Computed values

According to DFT (r2SCAN), LiMgGeSe3 (No. 162) has a formation energy of -1.0 eV atom⁻¹.
At the DFT (r2SCAN) level, YIr3Sn2 (No. 183) shows a formation energy of -0.5 eV atom⁻¹.
At the rev-vdW-DF2 level, Pt2Br3F5 (No. 4) shows a formation energy of -0.9 eV atom⁻¹.
At the hybrid DFT (HSE06) level, Hg35CdO35(O3) (P1) shows a formation energy of -0.3 eV atom⁻¹.
At the hybrid DFT (HSE06) level, Cu2ZnSnS4 (I-4) shows a formation energy of -0.6 eV atom⁻¹. Experiment gives it a formation enthalpy of -0.606 eV per atom (at 298 K, by reaction calorimetry from simple sulphides).
According to HSE06+D3, ZnAlPSe (R3m) has a formation energy of -0.7 eV atom⁻¹.
According to DFT (r2SCAN), SnGe2Si (C2/c) has a formation energy of 0.1 eV atom⁻¹.
According to DFT (r2SCAN), TlScW2O8 (No. 15) has a formation energy of -2.5 eV atom⁻¹.
According to r²SCAN+rVV10, NaCa3AlAs2Se2 (No. 14) has a formation energy of -1.5 eV atom⁻¹.
According to DFT (r2SCAN), ordered In0.25Al0.75P (No. 186) has a formation energy of -0.6 eV atom⁻¹.
At the r²SCAN+rVV10 level, Ba5Ru2O9Cl2 (No. 194) shows a formation energy of -2.5 eV atom⁻¹.
According to r²SCAN+U, Sr7FeTa4V4O24 (P1) has a formation energy of -3.1 eV atom⁻¹.